First-principles data

- CdCsH3 [Pm-3m]: r2SCAN theoretical density 5.20 g/cm3, ΔE vs. competing phases 124 meV/atom, cohesive energy of the solid 1.81 eV/atom, total DOS at the Fermi energy 0.06 per eV per atom
- Sr2RhO4 (distrontium rhodate) [I4/mmm]: r2SCAN (remark: the crystal is unstable) decomposition energy per O2 released 2.85 eV per molecule
- Fe3SiZr2 [R-3m]: PBE formation energy -0.5 eV/atom
- TaCCl6F2 [P1]: r²SCAN+rVV10 magnetic moment 0.0 μB/atom
- CuKNa2O2 [Pnnm]: r2SCAN theoretical density 3.09 g/cm3, cohesive energy of the solid 3.33 eV/atom
- Ni2Se3Tl [P-6m2]: r2SCAN formation energy -0.3 eV/atom
- Br2ClV [Fddd], bands: r2scan: r2SCAN bandwidth W of the frontier d manifold 0.73 eV, largest hopping integral in the frontier d bands 0.142 eV, energy spread of the frontier d-orbital levels 0.10 eV
- LiO2Ta [P6_3/mmc]: PBE theoretical density 9.39 g/cm3, ΔE vs. competing phases -8 meV/atom, cohesive energy of the solid 6.36 eV/atom
- NbSiBr7Cl [C2/m]: r²SCAN+D4 formation energy -1.0 eV/atom
- AgBr6CrCs2 [Fm-3m]: r²SCAN+U bulk modulus B0 28 GPa
- Cl6I3Sb [C2]: r²SCAN+D4 magnetic moment 0.0 μB/atom
- BaKO6Ta2 [Fm-3m]: r2SCAN magnetic moment 0.0 μB/atom
- LaRhSi [P4/nmm]: r2SCAN formation energy -1.0 eV/atom
- LuO3V perovskite: r2SCAN largest local moment 1.50 Bohr magnetons, saturation magnetization 0.43 T, energy change from FM to the most stable non-FM ordering 4 meV per magnetic atom [observed: ordered moment 1.18 μB (distorted perovskite, for V, 4.2 K, neutron diffraction)]
- BiKO6Ti2 [Amm2], without spin polarization: r2SCAN mean atomic volume 12 A^3/atom
- Ag2HgS2 [C2/m]: HSE06 theoretical VBM–CBM gap 1.8 eV
- BrClCs6Te2 [P4mm]: r²SCAN+rVV10 formation energy -1.6 eV/atom
- AsCl3 (arsenic(III) chloride) [Pnma]: r²SCAN+D4 mean atomic volume 28 A^3/atom
- RaS·2H2O [P4mm]: r²SCAN+rVV10 mean atomic volume 13 A^3/atom
- LaMg5P4 [P-3m1]: r2SCAN shear modulus 37 GPa, Young modulus 93 GPa
- Li5O30Te7V3 [P1]: r²SCAN+U theoretical direct gap Eg^dir 0.92 eV
- Al3Li7Zn10 [R3]: r2SCAN mean atomic volume 14 A^3/atom
- MnRu4Si3 [Im-3m]: PBE formation energy -0.5 eV/atom
- CsMn2AsTe [I4mm]: r²SCAN+rVV10 mean atomic volume 29 A^3/atom
- YCoC [P42/mmc]: r2SCAN theoretical density 5.79 g/cm3
- Au2Ge2NaTh [P-3m1]: r2SCAN bulk modulus B0 46 GPa
- CrO3V [R-3]: r²SCAN+U+rVV10 theoretical VBM–CBM gap 1.2 eV
- NbO4Tl3 [Imm2]: HSE06 magnetic moment 0.0 μB/atom
- Ba2Cl2Cu3O4 [I4/mmm]: HSE06 theoretical direct gap Eg^dir 3.22 eV, theoretical density 4.64 g/cm3
- LiCaAlF6 (lithium calcium aluminum fluoride) [P-31c]: PBE0 mean atomic volume 12 A^3/atom [observed: volume 11.57 Å³/atom (diffraction)]
- Cl9Nb2S4Tl5 [Immm]: r²SCAN+rVV10 bulk modulus B0 26 GPa
- Al2CdGeN4 [Pc]: r2SCAN magnetic moment 0.0 μB/atom